Simulation summary

HISS run on TaCuAl in #74 finished: compression modulus = 182 GPa
PET-MAD-S 1.6+D3(BJ) (machine-learned potential) run on C₁₄H₂₄Pb₂ in #12 finished: compression modulus = 9 GPa
SevenNet-l3i5 (machine-learned potential) run on ScAgAlSn in Pmmm finished: compression modulus = 77 GPa
r²SCAN run on SrPtSb in #194 finished: compression modulus = 68 GPa
SevenNet-0 (machine-learned potential) run on BaSiOSe₂ in #19, constrained to the SrSiOSe₂ lattice finished: compression modulus = 32 GPa
r²SCAN+D3(BJ) run on AlS2 in P-1, on the lattice of GaS2 finished: compression modulus = 25 GPa
r²SCAN run on Sr₂CaBi₂ in #36 (remark: doubtful: it relaxed to a cell whose proportions differ from the given one's by over 8%) finished: compression modulus = 25 GPa
SevenNet-l3i5 (machine-learned potential) run on MnPd2Co in I4/mmm finished: compression modulus = 117 GPa
PBEsol run on Ba₂SrPbTe₄ in #10 finished: compression modulus = 36 GPa
MACE-MPA-0 (machine-learned potential) run on Fe₅Zn in #65 finished: compression modulus = 173 GPa
SevenNet-l3i5 (machine-learned potential) run on Sr₂BiSbO₆ in #12 finished: compression modulus = 123 GPa
PBEsol run on WB₂ (tungsten diboride) in #166 finished: compression modulus = 324 GPa [measured: WB2 (P63/mmc): bulk modulus = 349 GPa (powder, ultrasonic)]
MACE-MPA-0 (machine-learned potential) run on PbNbO₃ in #221 finished: compression modulus = 176 GPa
r²SCAN run on V₆NiBi₂ in #189 finished: compression modulus = 135 GPa
PET-OMat-S (machine-learned potential) run on SrAgGa₃ in #107 finished: compression modulus = 49 GPa
HSE06 run on LaPdAs in #109 finished: compression modulus = 100 GPa
HSE06 run on AgZnBi in #12 finished: compression modulus = 49 GPa
PET-OMat-S (machine-learned potential) run on ScInAl₂N₄ in #12 finished: compression modulus = 199 GPa
MACE-MPA-0 (machine-learned potential) run on SbAlPAs in #8 finished: compression modulus = 38 GPa
r²SCAN run on Sc₂TeN in #123 finished: compression modulus = 99 GPa
LDA run on FeIrNi₆ in #123 finished: compression modulus = 260 GPa
HSE06 run on wurtsalt ZnZrN2 in P3m1 finished: compression modulus = 195 GPa
r²SCAN run on LaAu₅ in #191, constrained to the PuAu₅ lattice finished: compression modulus = 130 GPa
MACE-MPA-0 (machine-learned potential) run on Y₃P₂ in #166 finished: compression modulus = 68 GPa
MACE-MPA-0 (machine-learned potential) run on Ba₂UCoO₆ in #225 finished: compression modulus = 98 GPa
PBEsol run on Nb2FeZn in P4/mmm finished: compression modulus = 185 GPa
SevenNet-l3i5 (machine-learned potential) run on MgHg₃Se₄ in #7 finished: compression modulus = 42 GPa
r²SCAN run on Hf₃AlP in #63 finished: compression modulus = 127 GPa
r²SCAN run on MnAu₂Ga in #225, constrained to the MnRh₂Ga lattice finished: compression modulus = 291 GPa
PBEsol run on YSc₄InN₆ in #156 finished: compression modulus = 198 GPa
PBEsol run on LiYbSe₂ in #166 finished: compression modulus = 48 GPa
PET-OMat-S (machine-learned potential) run on K₂ZnCl₂Br₂ in #139 finished: compression modulus = 18 GPa